First-principles data

When ordered Hf0.5Zr0.5Re2 (space group F-43m) is calculated with AM05, the atomic volume is 16.9 Å³ per atom.
When Sr3SSe2 (space group Immm) is calculated with PBEsol+D3, the atomic volume is 28.2 Å³ per atom.
We ran AFQMC on B5N4Sb (space group I-4) and found that its E_coh is 5.397 eV/atom.
We ran PET-OMat-S (machine-learned potential) on YLaAgCu (space group F-43m) (remark: without LO-TO splitting) and found that its highest-frequency Γ mode without LO–TO splitting is 122 1/cm.
We ran PET-OMAD-S+D3(BJ) (machine-learned potential) on ZrTiS6 (space group Pm) and found that its E_form is -1.33 eV/atom.
When defect chalcopyrite Al2CdS4 is calculated with r2SCAN, the atomic volume is 22.7 Å³ per atom. In experiments on Al2CdS4 (I-4), the volume is 22.82 Å³/atom (diffraction).
When SbP3 (space group R32) (on the lattice of AsP3) is calculated with r2SCAN, the calculated band gap is 0.00 eV.
When Mo4W3Ta (space group Pmmm) is calculated with PBEsol (remark: without LO-TO splitting), the highest-frequency Γ mode without LO–TO splitting is 269 1/cm.
We ran PBEsol on ordered CuBS0.5Se1.5 (space group C2) and found that its mh* (harmonic average over directions) is 0.336 mₑ, its polycrystalline shear modulus in the Voigt-Reuss-Hill approximation is 55.73 GPa, its Young's modulus E in the Hill approximation is 142.6 GPa, its Poisson's ratio (Hill) is 0.279, its polycrystalline longitudinal sound velocity is 5.755 km s⁻¹ and its polycrystalline transverse sound velocity is 3.186 km s⁻¹.
When ZrP2 (space group P6/mmm) is calculated with CHGNet 0.3.0 (machine-learned potential) (remark: without LO-TO splitting), the highest-frequency Γ mode without LO–TO splitting is 173 1/cm.
We ran WC on rock-salt CdSe and found that its mean density of states in a window of roughly ±0.2 eV centred on EF is 0.330 states/eV per atom and its Fermi velocity averaged over the Fermi surface is 4.084 10⁵ m/s.
When TaTiRu6 (space group P4/mmm) is calculated with PBEsol, the lowest Γ-point phonon frequency excluding acoustic modes (imaginary reported as negative) is 110.0 1/cm, the ρph(300 K) in the ab plane is 20.93 μΩ cm, the c-axis resistivity due to electron-phonon scattering at 300 K is 23.71 μΩ cm, the electron-phonon interaction constant lambda is 1.086 and the 300 K electron mean free path is 2.943 nm.